Computed values

Compound & Symmetry & System & Functional & Remark & Result & measured \\
\hline
TiS$_3$ & P2$_1$/m & Co$_\text{Ti}$ center, 1/8 substitution & SOGGA & doubtful: the moment doesn't fit the electron count, so bands are partly filled on this k-mesh & theoretical largest spacing between adjacent energy levels near the Fermi level 0.298 eV; theoretical HOMO-LUMO gap 0.000 eV & undoped TiS3 (P21/m): optical gap 1.0 eV (rounded literature value) \\
zinc-blende CdTe & F-43m & Si substituting for Te, 6.25% Si & HSE03 & - & theoretical largest spacing between adjacent energy levels near the Fermi level 0.807 eV; total spin moment per cell 2 μB; maximum spin magnetic moment on a single atom 0.278 μB & undoped CdTe (sphalerite, F-43m): band gap 1.5 eV (at Γ) \\
CaIrO3-type MgSiO$_3$ & - & Cr$_\text{Si}$ center, 16.7% Cr-doped & DD-PBE0 & - & theoretical largest spacing between adjacent energy levels near the Fermi level 3.916 eV; theoretical HOMO-LUMO gap 3.916 eV; total spin moment per cell 2 μB; maximum spin magnetic moment on a single atom 1.807 μB & undoped MgSiO3 (enstatite, Pbca): band gap 8.8 eV (300 K, normal-incidence specular reflectance) \\
ordered In$_{0.25}$Ga$_{0.75}$Se$_{0.75}$S$_{0.25}$ & - & v$_\text{Se}^{×}$ center (next to 1 Ga and 2 In) in a sheet, calculated in a cell of 32 atoms & DFT (PBEsol) & - & theoretical largest spacing between adjacent energy levels near the Fermi level 1.345 eV; theoretical HOMO-LUMO gap 1.345 eV & - \\
Bi$_2$Se$_3$O$_{10}$ & C2/c & - & N12 & - & theoretical largest spacing between adjacent energy levels near the Fermi level 3.776 eV; theoretical HOMO-LUMO gap 3.776 eV & - \\
InGa3AlP5 & P1 & neutral Al-on-Ga antisite (site 2 of 3), 40-atom cell & DFT-LDA & - & theoretical largest spacing between adjacent energy levels near the Fermi level 1.332 eV; theoretical HOMO-LUMO gap 1.332 eV & - \\
MgCd2Hg4Te7 & Cm & - & DFT (r2SCAN) & - & theoretical largest spacing between adjacent energy levels near the Fermi level 0.358 eV; theoretical HOMO-LUMO gap 0.358 eV & - \\
4H-SiC & - & Pb$_\text{Si}$ center (site 1 of 2), 1/36 substitution & DD-RSH-CAM & - & theoretical largest spacing between adjacent energy levels near the Fermi level 3.337 eV; theoretical HOMO-LUMO gap 3.337 eV & undoped SiC (4H, P63mc): band gap 3.26 eV (below 5 K) \\
Sc$_2$Ni$_2$O$_7$ & Fd$\bar{3}$m & Pd$_\text{Ni}$ center, 1/8 substitution & hybrid DFT (HSE06) & - & theoretical largest spacing between adjacent energy levels near the Fermi level 2.114 eV; theoretical HOMO-LUMO gap 2.114 eV & - \\
scheelite ZrGeO$_4$ & - & Te$_\text{Ge}$ center, 1/4 substitution & evGW0@r²SCAN & - & theoretical largest spacing between adjacent energy levels near the Fermi level 3.903 eV; theoretical HOMO-LUMO gap 3.903 eV & - \\
BaHfV2O8 & P-3m1 & N substituting for O (3-fold site), 12.5% N & WC & - & theoretical largest spacing between adjacent energy levels near the Fermi level 2.089 eV; theoretical HOMO-LUMO gap 0.000 eV & - \\
K$_2$HN$_3$C$_3$O$_3$ & Cmcm & H$_\text{i}^{×}$ center, calculated in a cell of 24 atoms & PBEsol+D3 & - & theoretical largest spacing between adjacent energy levels near the Fermi level 3.713 eV; theoretical HOMO-LUMO gap 0.582 eV & undoped K2HN3C3O3 (Cmcm): optical gap 4.94 eV (UV absorption cut-off edge) \\
ordered Sb$_2$S$_{0.5}$Te$_{2.5}$ & Pm & - & HSE06+D3(BJ) & - & theoretical largest spacing between adjacent energy levels near the Fermi level 0.691 eV; theoretical HOMO-LUMO gap 0.691 eV & - \\
Sr$_2$CdTeO$_6$ & C2/m & v$_\text{O}^{×}$ center (4-fold site), calculated in a cell of 30 atoms & DFT (PBEsol) & - & theoretical largest spacing between adjacent energy levels near the Fermi level 1.550 eV; theoretical HOMO-LUMO gap 1.550 eV & undoped Sr2CdTeO6 (P21/c): band gap 3.8 eV (powder, diffuse reflectance) \\
BiVO4 & Pnna & neutral O vacancy (3-fold site), 48-atom cell & hybrid DFT (HSE06) & - & theoretical largest spacing between adjacent energy levels near the Fermi level 1.755 eV; theoretical HOMO-LUMO gap 1.755 eV & - \\
GaTaO$_4$ & Cmmm & F$_\text{O}$ center (next to 1 Ga and 2 Ta), 1/16 substitution & DFT (r2SCAN) & - & theoretical largest spacing between adjacent energy levels near the Fermi level 2.141 eV; theoretical HOMO-LUMO gap 0.269 eV & undoped GaTaO4 (P2/c): band gap 4.61 eV (powder, diffuse reflectance) \\
Tl$_2$CuAsO$_4$ & P2$_1$ & - & evGW0@r²SCAN & - & theoretical largest spacing between adjacent energy levels near the Fermi level 3.276 eV; theoretical HOMO-LUMO gap 3.276 eV & - \\
ordered Mg$_{0.25}$Cd$_{0.5}$Zn$_{0.25}$O & Cm & N$_\text{O}$ center (site 6 of 8), 6.25% N-doped & r²SCAN+D3(BJ) & - & theoretical largest spacing between adjacent energy levels near the Fermi level 0.775 eV; theoretical HOMO-LUMO gap 0.775 eV & - \\
Al3B2As5 & R3m & neutral B vacancy (site 1 of 2), 70-atom cell & DFT (PBEsol) & doubtful: the cells may differ in a second way, such as a distortion that only some of them made, so their differences needn't come from the stated change & theoretical largest spacing between adjacent energy levels near the Fermi level 0.221 eV & - \\
KBa$_2$BiO$_5$ & Immm & S$_\text{O}$ center (next to 1 Bi), 1/20 substitution & r²SCAN+D3(BJ)-ATM & - & theoretical largest spacing between adjacent energy levels near the Fermi level 1.841 eV; theoretical HOMO-LUMO gap 1.841 eV & - \\
Ba$_2$LaCu$_5$S$_6$ & C2/m & v$_\text{S}^{×}$ center (3-fold site), calculated in a cell of 42 atoms & DD-r²SCANH+SOC & - & theoretical largest spacing between adjacent energy levels near the Fermi level 1.735 eV; theoretical HOMO-LUMO gap 1.735 eV & - \\
Ag$_2$Cu$_2$TiS$_4$ & I$\bar{4}$2m & - & hybrid DFT (HSE06) & - & theoretical largest spacing between adjacent energy levels near the Fermi level 2.492 eV; theoretical HOMO-LUMO gap 2.492 eV & - \\
thortveitite-type Sc$_2$Ge$_2$O$_7$ & - & Nb$_\text{Ge}$ center, 1/6 substitution & DD-RSH-CAM & - & theoretical largest spacing between adjacent energy levels near the Fermi level 4.448 eV; theoretical HOMO-LUMO gap 3.372 eV; total spin moment per cell 1 μB; maximum spin magnetic moment on a single atom 0.503 μB & - \\
Ca$_2$MnBr$_6$ & - & Se$_\text{Br}$ center (next to 2 Ca and 1 Mn) in a sheet, 1/18 substitution & hybrid DFT (HSE06) & - & theoretical largest spacing between adjacent energy levels near the Fermi level 2.672 eV; theoretical HOMO-LUMO gap 1.561 eV; total spin moment per cell 14 μB; maximum spin magnetic moment on a single atom 4.584 μB & - \\
tetragonal AgGaS$_2$ & - & Pt$_\text{Ga}$ center, 1/8 substitution & DD-r²SCANH & doubtful: the run may have ended in a false, metastable or unconverged electronic or spin state & theoretical largest spacing between adjacent energy levels near the Fermi level 0.788 eV; theoretical HOMO-LUMO gap 0.000 eV; total spin moment per cell 1 μB; maximum spin magnetic moment on a single atom 0.440 μB & undoped AgGaS2 (I-42d): band gap 2.64 eV (300 K, direct, absorption) \\
K$_2$NaCoN$_6$O$_{12}$ & Fm$\bar{3}$ & Co$_\text{N}^{×}$ center, calculated in a cell of 44 atoms & DFT (PBEsol) & - & theoretical largest spacing between adjacent energy levels near the Fermi level 0.668 eV; theoretical HOMO-LUMO gap 0.668 eV & - \\
NaAuSe2 & P21/c & neutral He interstitial, 32-atom cell & DD-RSH-CAM & - & theoretical largest spacing between adjacent energy levels near the Fermi level 1.688 eV; theoretical HOMO-LUMO gap 1.688 eV & - \\
SrMg$_2$Ti$_2$O$_7$ & Imm2 & Sr$_\text{i}^{×}$ center, calculated in a cell of 24 atoms & DD-r²SCANH & doubtful: the moment doesn't fit the electron count, so bands are partly filled on this k-mesh & theoretical largest spacing between adjacent energy levels near the Fermi level 3.356 eV; theoretical HOMO-LUMO gap 0.000 eV; total spin moment per cell 1 μB; maximum spin magnetic moment on a single atom 0.404 μB & - \\
Rb2KTlI4 & P2/m & neutral I vacancy (next to 2 K, 3 Rb and 1 Tl), 32-atom cell & DFT (r2SCAN) & - & theoretical largest spacing between adjacent energy levels near the Fermi level 2.829 eV; theoretical HOMO-LUMO gap 0.790 eV & - \\
Mg5ZnO6 & P-3m1 & neutral O vacancy (site 1 of 3), 48-atom cell & hybrid DFT (HSE06) & - & theoretical largest spacing between adjacent energy levels near the Fermi level 2.161 eV; theoretical HOMO-LUMO gap 2.096 eV & - \\
Cd3ZnSe4 & P-43m & In substituting for Zn, 1 in 4 & DFT-LDA & - & theoretical largest spacing between adjacent energy levels near the Fermi level 0.242 eV; theoretical HOMO-LUMO gap 0.000 eV & - \\
ordered Mg$_{0.25}$Cd$_{0.25}$Zn$_{0.5}$Te & P3m1 & Se$_\text{Te}$ center (next to 4 Zn), 1/16 substitution & hybrid DFT (HSE06) & - & theoretical largest spacing between adjacent energy levels near the Fermi level 1.803 eV; theoretical HOMO-LUMO gap 1.803 eV & - \\